Simulation summary

BiGdO3 in P42/m, no. 84 by HSE06 => calculated band gap 2.96 eV [lab value: BiGdO3 (fluorite-type cubic, Fm-3m): band gap 2.25 eV (powder, UV-Vis diffuse reflectance)]
BiCoHf2 in P4/nmm, no. 129 by r2SCAN => density 11.92 g/cm³, energy above competing phases 132 meV/atom, cohesive energy 5.14 eV/atom, states at Fermi level 0.60 per eV per atom
AlCo5Te2 in I4/mmm, no. 139 by r2SCAN => calculated band gap 0.00 eV
ordered Mg0.5Zn0.5O in Imma, no. 74 by HSE06 => calculated band gap 3.66 eV [lab value: Mg0.5Zn0.5O (alloy): band gap 4.5 eV (film, metastable solid solution)]
Cs2CaI4 in I4/mmm by r²SCAN+rVV10 => volume 49.9 Å³ per atom
ScTi3Ni3Pt9 in P4/mmm by r2SCAN => energy above competing phases -17 meV/atom, states at Fermi level 0.32 per eV per atom
Mg3MoN4 in Pmn21, no. 31 by r²SCANh => volume 12.7 Å³ per atom
NiO24Ti11 in Immm, no. 71 by r²SCAN+U => net magnetic moment 0.00 μB per atom